First-principles data

According to r2SCAN meta-GGA, Y4Zn4AlPb (space group P4/m) (-2.4% biaxial strain in the (100) plane) has a lattice parameter c of 4.382 Å, a crystal density of 6.519 g cm⁻³, a nearest-neighbor distance averaged over all atoms of 2.728 Å, a minimum first-shell coordination distance d_min of Zn of 2.471 Å, a longest Zn–neighbour distance in the first coordination sphere of 3.139 Å and a strain perpendicular to the (100) plane of 1.665 %.

According to DFT (PBEsol), tetragonal Hf4MnCu (space group P4/mmm, No. 123) (uniaxial strain ∥ [100]: +0.5%) has a lattice parameter c of 10.65 Å, a crystal density of 12.99 g cm⁻³, a nearest-neighbor distance averaged over all atoms of 2.761 Å, a minimum first-shell coordination distance d_min of Cu of 2.813 Å, a longest Cu–neighbour distance in the first coordination sphere of 3.169 Å and a ⟨ε⊥⟩ of -0.158 %.

At the DFT (PBEsol) level, tetragonal MnCu3Zn4 (space group P4/mmm, No. 123) ((100) plane strained biaxially by -0.75%) shows a lattice parameter c of 13.55 Å, a crystal density of 8.523 g cm⁻³, a nearest-neighbor distance averaged over all atoms of 2.547 Å, a minimum first-shell coordination distance d_min of Zn of 2.542 Å, a longest Zn–neighbour distance in the first coordination sphere of 2.722 Å and a strain perpendicular to the (100) plane of 0.875 %.

According to HSE06 hybrid DFT, tetragonal In4GaN5 (space group I4/m, No. 87) (uniaxial strain ∥ [100]: -0.8%) has a lattice parameter c of 4.601 Å, a crystal density of 8.375 g cm⁻³, a nearest-neighbor distance averaged over all atoms of 2.204 Å, a minimum first-shell coordination distance d_min of N of 2.145 Å, a longest N–neighbour distance in the first coordination sphere of 2.410 Å and a ⟨ε⊥⟩ of 0.246 %.

According to DFT (PBEsol), tetragonal MgAu2SiSe4 (space group I-42m, No. 121) (remark: doubtful) has a lattice parameter c of 11.48 Å.

According to DFT (PBEsol), tetragonal W2MnPtNi2 (space group P4mm, No. 99) ((100) plane strained biaxially by +1.6%) has a lattice parameter c of 11.41 Å, a crystal density of 15.12 g cm⁻³, a nearest-neighbor distance averaged over all atoms of 2.622 Å, a minimum first-shell coordination distance d_min of Ni of 2.614 Å, a longest Ni–neighbour distance in the first coordination sphere of 2.693 Å and a strain perpendicular to the (100) plane of -0.957 %.

At the r2SCAN meta-GGA level, tetragonal Ti5Ru3 (space group P4/mmm, No. 123) ((100) plane strained biaxially by +1.6%) shows a lattice parameter c of 12.88 Å, a crystal density of 7.358 g cm⁻³, a nearest-neighbor distance averaged over all atoms of 2.661 Å, a minimum first-shell coordination distance d_min of Ru of 2.656 Å, a longest Ru–neighbour distance in the first coordination sphere of 2.678 Å and a strain perpendicular to the (100) plane of -0.784 %.

As measured, unstrained LiBGeO4 (I-4) has a = 4.501, c = 6.898 Å. At the DFT (PBEsol) level, tetragonal LiBGeO4 (space group I-4, No. 82) ((110) plane strained biaxially by +1%) shows a lattice parameter c of 6.969 Å, a crystal density of 3.601 g cm⁻³, a nearest-neighbor distance averaged over all atoms of 1.594 Å, a minimum first-shell coordination distance d_min of Li of 1.993 Å, a longest Li–neighbour distance in the first coordination sphere of 2.010 Å and a strain perpendicular to the (110) plane of -0.673 %.

At the r2SCAN meta-GGA level, tetragonal TaV2Ge2 (space group P4/mbm, No. 127) (uniaxial strain ∥ [100]: +2%) shows a lattice parameter c of 3.277 Å, a crystal density of 9.573 g cm⁻³, a nearest-neighbor distance averaged over all atoms of 2.542 Å, a minimum first-shell coordination distance d_min of Ta of 2.621 Å, a longest Ta–neighbour distance in the first coordination sphere of 2.637 Å and a ⟨ε⊥⟩ of -0.777 %.

At the r2SCAN meta-GGA level, MnPdN2 (space group I-42d) (-1.2% uniaxial strain along [100]) shows a lattice parameter c of 8.491 Å, a crystal density of 7.088 g cm⁻³, a nearest-neighbor distance averaged over all atoms of 1.852 Å, a minimum first-shell coordination distance d_min of N of 1.766 Å, a longest N–neighbour distance in the first coordination sphere of 1.779 Å and a ⟨ε⊥⟩ of 0.593 %.

According to HSE06 hybrid DFT, hexagonal NaInPH (space group P63mc, No. 186) (remark: doubtful: two programs disagree under PBEsol) has a lattice parameter c of 11.16 Å.

At the DFT (PBEsol) level, rhombohedral TiIrO3 (space group R-3m, No. 166) (remark: doubtful) shows a lattice parameter c of 8.330 Å.

At the DFT (PBEsol) level, hexagonal BaAg2 (space group P6/mmm, No. 191) (remark: doubtful) shows a lattice parameter c of 4.247 Å.

According to r2SCAN meta-GGA, Cs2Lu2Bi2S (space group I4/mmm) (+2.4% uniaxial strain along [100]) has a lattice parameter c of 19.77 Å, a crystal density of 6.550 g cm⁻³, a nearest-neighbor distance averaged over all atoms of 3.071 Å, a minimum first-shell coordination distance d_min of S of 2.576 Å, a longest S–neighbour distance in the first coordination sphere of 2.652 Å and a ⟨ε⊥⟩ of -0.411 %.

In experiments on unstrained NbSe2 (4H, P63/mmc), a = 3.44, c = 25.24 Å (phase reported at Nb excess x 0.05-0.17). In experiments on unstrained NbSe2 (hexagonal, high-temperature form), the density is 6.46 g/cm³. At the r2SCAN+D3(BJ) level, hexagonal NbSe2 (space group P63/mmc, No. 194) (uniaxial strain ∥ [1-100]: -1.5%) shows a lattice parameter c of 25.00 Å, a crystal density of 6.464 g cm⁻³, a nearest-neighbor distance averaged over all atoms of 2.586 Å, a minimum first-shell coordination distance d_min of Nb of 2.585 Å, a longest Nb–neighbour distance in the first coordination sphere of 2.597 Å and a ⟨ε⊥⟩ of 0.335 %.

According to r2SCAN+D3(BJ), hexagonal HfTe2 (space group P63mc, No. 186) (remark: doubtful) has a lattice parameter c of 13.73 Å.

According to r2SCAN meta-GGA, tetragonal Ti2InAl (space group P4/mmm, No. 123) ((100) plane strained biaxially by +1.6%) has a lattice parameter c of 8.477 Å, a crystal density of 5.510 g cm⁻³, a nearest-neighbor distance averaged over all atoms of 2.841 Å, a minimum first-shell coordination distance d_min of In of 2.871 Å, a longest In–neighbour distance in the first coordination sphere of 3.078 Å and a strain perpendicular to the (100) plane of -0.855 %.

When unstrained Bi4Se3 (laitakarite type, R-3m) is measured, a = 4.27, c = 39.97 Å. According to r2SCAN+D3(BJ), laitakarite (Bi4Se3) ((10-10) plane strained biaxially by +1%) has a lattice parameter c of 41.18 Å, a crystal density of 8.212 g cm⁻³, a nearest-neighbor distance averaged over all atoms of 2.943 Å, a minimum first-shell coordination distance d_min of Bi of 2.878 Å, a longest Bi–neighbour distance in the first coordination sphere of 3.092 Å and a strain perpendicular to the (10-10) plane of -0.806 %.

At the r2SCAN+D3(BJ) level, monoclinic PdHF6 (space group C2/m, No. 12) shows a lattice parameter c of 5.129 Å, a crystal density of 3.992 g cm⁻³, a nearest-neighbor distance averaged over all atoms of 1.596 Å, a conventional-cell β of 117.6 °, a minimum first-shell coordination distance d_min of Pd of 1.866 Å and a longest Pd–neighbour distance in the first coordination sphere of 1.938 Å.

As measured, unstrained RuIn3 (P42/mnm) has a = 7.003, c = 7.247 Å (diffraction). At the HSE06 hybrid DFT level, tetragonal RuIn3 (space group P42/mnm, No. 136) (uniaxial strain ∥ [100]: -0.5%) shows a lattice parameter c of 7.283 Å, a crystal density of 8.309 g cm⁻³, a nearest-neighbor distance averaged over all atoms of 2.661 Å, a minimum first-shell coordination distance d_min of In of 2.640 Å, a longest In–neighbour distance in the first coordination sphere of 2.781 Å and a ⟨ε⊥⟩ of 0.152 %.

At the r2SCAN meta-GGA level, Ca3Ag2Ga (space group P4/mmm) (+2% biaxial strain in the (100) plane) shows a lattice parameter c of 11.59 Å, a crystal density of 4.406 g cm⁻³, a nearest-neighbor distance averaged over all atoms of 3.209 Å, a minimum first-shell coordination distance d_min of Ag of 3.221 Å, a longest Ag–neighbour distance in the first coordination sphere of 3.224 Å and a strain perpendicular to the (100) plane of -1.101 %.

In the lab, unstrained As (α (A7), R-3m) shows a = 3.76, c = 10.55 Å (hexagonal axes). At the r2SCAN+D3(BJ) level, α-As (uniaxial strain ∥ [11-20]: +1.5%) (remark: doubtful) shows a lattice parameter c of 10.55 Å.

At the DFT (PBEsol) level, orthorhombic Ag4Sn2BiSb (space group F222, No. 22) (remark: doubtful: the cell's symmetry or starting geometry may have kept it from a lower structure) shows a lattice parameter c of 11.40 Å.

According to r2SCAN meta-GGA, tetragonal CuIn5 (space group P4/mmm, No. 123) ((100) plane strained biaxially by -3%) has a lattice parameter c of 13.17 Å, a crystal density of 7.772 g cm⁻³, a nearest-neighbor distance averaged over all atoms of 2.962 Å, a minimum first-shell coordination distance d_min of In of 2.819 Å, a longest In–neighbour distance in the first coordination sphere of 3.363 Å and a strain perpendicular to the (100) plane of 4.049 %.